Simulation summary

When RhTeCl (C2/m) (element: Rh) is calculated with PBEsol+U+V (U and V by linear response), the band gap by PBEsol+U+V is 1.45 eV. In the lab, it shows a band gap of 0.7 eV (295 K, transmission EELS excitation onset).
When Li2CoSiO4 (P1) (element: Co) is calculated with PBEsol+U+V (U and V by linear response), the band gap by PBEsol+U+V is 4.04 eV.
We ran PBEsol+U+V (U and V by linear response) on MnNaOF (P3m1) (element: Mn) and found that its band gap by PBEsol+U+V is 2.06 eV.
When Ni7O8 (Fm-3m) (element: Ni) is calculated with PBEsol+U+V (U and V by linear response), the band gap by PBEsol+U+V is 1.87 eV.
When delafossite CuRhO2 (R-3m) (element: Cu) is calculated with PBEsol+U+V (U and V by linear response), the band gap by PBEsol+U+V is 1.57 eV. As measured, it has a band gap of 1.9 eV (3-layer polytype, powder, absorption edge in diffuse reflectance).
We ran PBEsol+U+V (U and V by linear response) on MoFe4MgO8 (C2/m) (element: Mo) and found that its band gap by PBEsol+U+V is 1.47 eV.
When α-FeF3 (element: Fe) is calculated with PBEsol+U+V (U and V by linear response), the band gap by PBEsol+U+V is 4.77 eV.
We ran PBEsol+U+V (U and V by linear response) on CuCa2O2Cl2 (I4/mmm) (element: Cu) and found that its band gap by PBEsol+U+V is 2.61 eV. When it is measured, the optical gap is 2.04 eV (charge-transfer peak in steady-state reflectivity at room temperature).